{"compound": "SbVTe4", "space_group": "P63/mmc", "method": "optB86b-vdW", "total magnetic moment per atom [μB per atom]": 0.18}
{"compound": "Pb3SrS2Se2", "space_group": "R-3m", "method": "DFT-PBEsol", "harmonic average of the effective mass of holes over crystal directions [mₑ]": 0.198}
{"compound": "Sb2S2Te", "space_group": "I4/mmm", "method": "LAK", "remark": "doubtful: it includes the strain energy of another functional's geometry", "formation energy [eV atom⁻¹]": 0.07}
{"compound": "VTaN2", "space_group": "P-6m2", "system": "(10-10) in-plane biaxial strain of +2.4%, no out-of-plane cell relaxation", "method": "DFT-PBE", "remark": "doubtful", "electronic density of states near the Fermi level (within about 0.2 eV) [states/eV per atom]": 0.081, "E_strained − E_unstrained [meV/atom]": 27.66}
{"compound": "orthorhombic ZnSiN2", "space_group": "Pna21", "method": "r2SCAN+SOC", "mean atomic volume [Å^3/atom]": 10.3}
{"compound": "CdKSb", "space_group": "P4/nmm", "system": "(001) biaxial strain, ε = -3%", "method": "PET-MAD-S 1.6 (machine-learned potential)", "remark": "without LO-TO splitting", "top zone-centre optical mode [cm⁻¹]": 149}
{"compound": "NbPbO3", "space_group": "Pm-3m", "system": "(001) biaxial strain, ε = -1.2%", "method": "PET-OMAD-S (machine-learned potential)", "E_strained − E_unstrained [meV/atom]": 4.475, "avg. in-plane stress (+ = tension) [GPa]": -4.628}
{"compound": "NbTa2Si6", "space_group": "C222", "system": "(001) biaxial strain, ε = +1.5%", "method": "TPSS", "electronic density of states near the Fermi level (within about 0.2 eV) [states/eV per atom]": 0.345}
{"compound": "CdRhGe3", "space_group": "I4mm", "method": "LAK", "electronic density of states near the Fermi level (within about 0.2 eV) [states/eV per atom]": 0.320}
{"compound": "MnSnSe3", "space_group": "R3", "system": "+2% uniaxial strain along [0001]", "method": "DFT-PBE", "mean atomic volume [Å^3/atom]": 25.1}
{"compound": "SnTi2CaO6", "space_group": "P4/mmm", "system": "in the PbTi2SnO6 lattice", "method": "DFT-PBEsol", "theoretical minimum direct band gap [eV]": 1.063}
{"compound": "Ti2NiMgO6", "space_group": "R3", "method": "hybrid DFT (HSE06)", "theoretical energy band gap [eV]": 4.32}
{"compound": "CrBaS2", "space_group": "P4/nmm", "method": "PET-OMat-S (machine-learned potential)", "mean atomic volume [Å^3/atom]": 24.6}
{"compound": "K8SeS3", "space_group": "Pm-3m", "method": "DFT-PBE", "bulk modulus B [GPa]": 18}
{"compound": "RuO2", "space_group": "P42/mnm", "method": "DFT-PBEsol", "electronic density of states near the Fermi level (within about 0.2 eV) [states/eV per atom]": 0.569}
{"compound": "Al2V3Ti3C4", "space_group": "P3m1", "method": "PET-OMAD-S (machine-learned potential)", "formation energy [eV atom⁻¹]": -0.73}
{"compound": "GaFe2O4", "space_group": "Imma", "system": "(100) biaxial strain, ε = +0.5%", "method": "DFT-PBEsol", "remark": "doubtful", "electronic density of states near the Fermi level (within about 0.4 eV) [states/eV per atom]": 0.515, "spin polarization near EF [%]": 9.72}
{"compound": "Y3Si2F", "space_group": "P-4m2", "method": "DFT-PBE", "remark": "doubtful: it includes the strain energy of another functional's geometry", "formation energy [eV atom⁻¹]": -1.13}
{"compound": "Sr2RuSnO6", "space_group": "Fm-3m", "method": "DFT-PBE", "a-axis length [angstrom]": 8.090, "ρ_calc [g/cm3]": 6.159, "mean distance to the closest neighbouring atom [angstrom]": 2.175}
{"compound": "RuAg2LuO4", "space_group": "C2/m", "method": "SevenNet-0 (machine-learned potential)", "lowest ω_opt(Γ) (< 0 if imaginary) [cm⁻¹]": 60.60}
{"compound": "Ni3CoB4", "space_group": "Pm", "method": "PET-OMat-S (machine-learned potential)", "bulk modulus B [GPa]": 267}
{"compound": "MgCuNaTe2", "space_group": "P-4m2", "method": "DFT-PBEsol", "mean atomic volume [Å^3/atom]": 27.1}
{"compound": "CuInSe2", "space_group": "P-4m2", "system": "+3% uniaxial strain along [001], other dimensions held", "method": "PET-OMat-S (machine-learned potential)", "remark": "without LO-TO splitting", "top zone-centre optical mode [cm⁻¹]": 192, "measured": "unstrained CuInSe2 (I-42d): highest zone-centre phonon = 212 cm⁻¹ (unpolarised far-infrared reflectivity)"}
{"compound": "SnHf2GeO8", "space_group": "Cmmm", "method": "DFT-PBE", "average electron effective mass [mₑ]": 0.33}
{"compound": "TaW6", "space_group": "Fmmm", "method": "EAM (force field)", "mean atomic volume [Å^3/atom]": 16.1}
{"compound": "MnTe2", "space_group": "Pa-3", "system": "in the RuTe2 lattice", "method": "DFT-PBE", "remark": "doubtful", "electronic density of states near the Fermi level (within about 0.4 eV) [states/eV per atom]": 0.880}
{"compound": "TaScCa2O6", "space_group": "Amm2", "method": "DFT-PBE", "formation energy [eV atom⁻¹]": -3.08}
{"compound": "CePb2TaO6", "space_group": "R3", "method": "MACE-MPA-0 (machine-learned potential)", "formation energy [eV atom⁻¹]": -2.44}
{"compound": "InScSi2O7", "space_group": "C2", "method": "MACE-MPA-0 (machine-learned potential)", "mean atomic volume [Å^3/atom]": 12.2}
{"compound": "cubic BiLi3", "system": "(001) biaxial strain, ε = +2.4%", "method": "CHGNet 0.3.0 (machine-learned potential)", "mean atomic volume [Å^3/atom]": 19.2}
{"compound": "Ta2SrBa3O9", "space_group": "P-3m1", "system": "(11-20) biaxial strain, ε = +2%", "method": "AM05", "E_strained − E_unstrained [meV/atom]": 6.639, "avg. in-plane stress (+ = tension) [GPa]": 3.237}
{"compound": "Co3MgO4", "space_group": "Amm2", "method": "DFT (r2SCAN)", "remark": "not the ground state", "theoretical energy band gap [eV]": 0.79}